Computed values

Task: estimate the r²SCAN result for β-MoB (space group Cmcm).
Answer: density of states N(E) averaged over approximately EF ± 0.2 eV 0.418 states/eV per atom, average vF 6.093 10⁵ m/s, direction-averaged Drude plasma frequency 6.919 eV and bulk resistivity × MFP, directional mean 7.160 10⁻¹⁶ Ω m²

Task: estimate the LDA result for CsCl-type LiPb.
Answer: density of states N(E) averaged over approximately EF ± 0.2 eV 0.337 states/eV per atom and average vF 14.14 10⁵ m/s

Q: What does PBEsol give for TaRuRhAl (space group P4mm, #99)?
A: The density of states N(E) averaged over approximately EF ± 0.2 eV is 0.586 states/eV per atom, the average vF is 4.422 10⁵ m/s, the shear modulus (VRH average) is 95.14 GPa, the isotropic Young's modulus in the Voigt–Reuss–Hill (VRH) scheme is 251.5 GPa, the elastic constant C11 is 354.7 GPa and the elastic constant C12 is 151.6 GPa.

Q: What does WC give for B2 ZrRu (space group Pm-3m, #221) ((001) biaxial strain, ε = +1.5%)?
A: The density of states N(E) averaged over approximately EF ± 0.2 eV is 0.314 states/eV per atom, the E(ε) − E(0) is 8.772 meV per atom and the average in-plane stress (tensile positive) is 5.518 GPa.

Q: What does PBEsol give for VTa2C3 (space group P-3m1)?
A: The density of states N(E) averaged over approximately EF ± 0.2 eV is 0.403 states/eV per atom.

Q: What does PBE give for RhIrAl2 (space group P4/mmm, #123)?
A: The density of states N(E) averaged over approximately EF ± 0.2 eV is 0.278 states/eV per atom and the average vF is 4.485 10⁵ m/s.

Task: estimate the LDA result for cubic Laves phase SrPd2 (space group Fd-3m).
Answer: density of states N(E) averaged over approximately EF ± 0.2 eV 0.488 states/eV per atom

Q: What does r²SCAN give for rhombohedral Sb (space group R-3m) (at 1 GPa) (remark: doubtful)?
A: The density of states N(E) averaged over approximately EF ± 0.2 eV is 0.078 states/eV per atom.

Q: What does r²SCAN give for rock-salt ScAs (space group Fm-3m)?
A: The density of states N(E) averaged over approximately EF ± 0.2 eV is 0.108 states/eV per atom, the direction-averaged Drude plasma frequency is 2.591 eV and the bulk resistivity × MFP, directional mean is 52.54 10⁻¹⁶ Ω m².

Q: What does PBEsol give for CaNi2Si2 (space group I4/mmm) (on the lattice of LaNi2Si2)?
A: The density of states N(E) averaged over approximately EF ± 0.2 eV is 0.593 states/eV per atom, the direction-averaged Drude plasma frequency is 5.405 eV, the unscreened plasma energy in the basal plane is 5.388 eV, the Drude ħω_p (c-axis component) is 5.438 eV, the bulk resistivity × MFP, directional mean is 9.617 10⁻¹⁶ Ω m² and the ab-plane ρ × λ is 9.102 10⁻¹⁶ Ω m².

Q: What does PBE give for alpha-ThSi2-type LaSi2 (same cell size and shape as SrSi2)?
A: The density of states N(E) averaged over approximately EF ± 0.2 eV is 0.471 states/eV per atom.

Q: What does r²SCAN give for SnIn2 (space group Fm-3m) (on the lattice of AuIn2) (remark: doubtful)?
A: The density of states N(E) averaged over approximately EF ± 0.2 eV is 0.187 states/eV per atom and the average vF is 9.357 10⁵ m/s.

Q: What does r²SCAN give for B2 HfRu (space group Pm-3m)?
A: The density of states N(E) averaged over approximately EF ± 0.2 eV is 0.181 states/eV per atom, the average vF is 7.055 10⁵ m/s, the direction-averaged Drude plasma frequency is 4.181 eV and the bulk resistivity × MFP, directional mean is 23.19 10⁻¹⁶ Ω m².

Q: What does PBE give for tetragonal YC2 (space group I4/mmm, #139)?
A: The density of states N(E) averaged over approximately EF ± 0.2 eV is 0.263 states/eV per atom and the average vF is 9.193 10⁵ m/s.

Task: estimate the vdW-DF-cx result for WMoN (space group I-4m2).
Answer: density of states N(E) averaged over approximately EF ± 0.2 eV 0.646 states/eV per atom

Task: estimate the PW91 result for B2 RuTi (space group Pm-3m).
Answer: density of states N(E) averaged over approximately EF ± 0.2 eV 0.264 states/eV per atom, average vF 7.122 10⁵ m/s, direction-averaged Drude plasma frequency 4.784 eV and bulk resistivity × MFP, directional mean 15.05 10⁻¹⁶ Ω m²

Q: What does r²SCAN give for RbIn (space group Fd-3m, #227) (remark: doubtful)?
A: The density of states N(E) averaged over approximately EF ± 0.2 eV is 0.129 states/eV per atom.

Q: What does PBE give for beta-LiAl (uniaxially strained by +3% along [111], zero transverse strain)?
A: The density of states N(E) averaged over approximately EF ± 0.2 eV is 0.178 states/eV per atom and the average vF is 5.748 10⁵ m/s.

Q: What does MS2 give for Au (space group Fm-3m)?
A: The density of states N(E) averaged over approximately EF ± 0.2 eV is 0.279 states/eV per atom and the average vF is 13.52 10⁵ m/s.

Task: estimate the PBEsol result for Na (space group Im-3m).
Answer: density of states N(E) averaged over approximately EF ± 0.2 eV 0.458 states/eV per atom, average vF 10.70 10⁵ m/s, direction-averaged Drude plasma frequency 6.037 eV and bulk resistivity × MFP, directional mean 13.94 10⁻¹⁶ Ω m²
When it is measured, the plasma energy is 5.71 eV (bcc, optical).

Q: What does PBE give for RhO2 (space group P42/mnm)?
A: The density of states N(E) averaged over approximately EF ± 0.2 eV is 0.662 states/eV per atom.

Q: What does LDA give for Li3Au (space group Fm-3m, #225)?
A: The density of states N(E) averaged over approximately EF ± 0.2 eV is 0.328 states/eV per atom and the average vF is 7.231 10⁵ m/s.

Task: estimate the optB88-vdW result for NaMgGe (space group P4/nmm, #129) (remark: doubtful).
Answer: density of states N(E) averaged over approximately EF ± 0.2 eV 0.472 states/eV per atom

Q: What does PBEsol give for V (space group Im-3m) (+1.5% biaxial strain in the (110) plane, other dimensions held)?
A: The density of states N(E) averaged over approximately EF ± 0.2 eV is 1.760 states/eV per atom, the average vF is 3.960 10⁵ m/s, the direction-averaged Drude plasma frequency is 8.161 eV, the bulk resistivity × MFP, directional mean is 3.479 10⁻¹⁶ Ω m², the E(ε) − E(0) is 7.470 meV per atom and the average in-plane stress (tensile positive) is 5.904 GPa.
In the lab, unstrained V (Im-3m) shows a plasma energy of 5.16 eV (Drude fit by eye to infrared optical constants).

Task: estimate the r²SCAN result for Be (space group P63/mmc) (-1.5% biaxial strain in the (10-10) plane).
Answer: density of states N(E) averaged over approximately EF ± 0.2 eV 0.057 states/eV per atom, direction-averaged Drude plasma frequency 6.002 eV, bulk resistivity × MFP, directional mean 18.50 10⁻¹⁶ Ω m², E(ε) − E(0) 4.062 meV per atom and average in-plane stress (tensile positive) -5.516 GPa

Q: What does PBE give for B2 MgAu?
A: The density of states N(E) averaged over approximately EF ± 0.2 eV is 0.280 states/eV per atom, the average vF is 12.98 10⁵ m/s, the direction-averaged Drude plasma frequency is 8.823 eV and the bulk resistivity × MFP, directional mean is 8.772 10⁻¹⁶ Ω m².

Q: What does PBE give for Ni2Ga3 (space group P-3m1, #164) ((0001) biaxial strain, ε = +1%)?
A: The density of states N(E) averaged over approximately EF ± 0.2 eV is 0.290 states/eV per atom.

Q: What does PBEsol give for W2Si3 (space group I4/mmm, #139)?
A: The density of states N(E) averaged over approximately EF ± 0.2 eV is 0.566 states/eV per atom, the direction-averaged Drude plasma frequency is 5.341 eV, the unscreened plasma energy in the basal plane is 5.541 eV, the Drude ħω_p (c-axis component) is 4.918 eV, the bulk resistivity × MFP, directional mean is 9.336 10⁻¹⁶ Ω m² and the ab-plane ρ × λ is 8.356 10⁻¹⁶ Ω m².

Q: What does LDA give for Li2PdAl (space group F-43m, #216)?
A: The density of states N(E) averaged over approximately EF ± 0.2 eV is 0.358 states/eV per atom, the average vF is 8.599 10⁵ m/s, the shear modulus (VRH average) is 35.62 GPa, the isotropic Young's modulus in the Voigt–Reuss–Hill (VRH) scheme is 93.21 GPa, the elastic constant C11 is 104.2 GPa and the elastic constant C12 is 69.64 GPa.

Task: estimate the r²SCAN result for LiCo2Ge (space group Fm-3m, #225).
Answer: density of states N(E) averaged over approximately EF ± 0.2 eV 0.405 states/eV per atom and average vF 5.173 10⁵ m/s

Task: estimate the PBEsol result for CrB-type VB.
Answer: density of states N(E) averaged over approximately EF ± 0.2 eV 0.296 states/eV per atom, average vF 4.003 10⁵ m/s, direction-averaged Drude plasma frequency 4.207 eV and bulk resistivity × MFP, directional mean 12.59 10⁻¹⁶ Ω m²

Q: What does optB88-vdW give for Pd2CuAu (space group P3m1, #156) (same cell size and shape as Pd2CuIn) (remark: doubtful)?
A: The density of states N(E) averaged over approximately EF ± 0.2 eV is 0.799 states/eV per atom.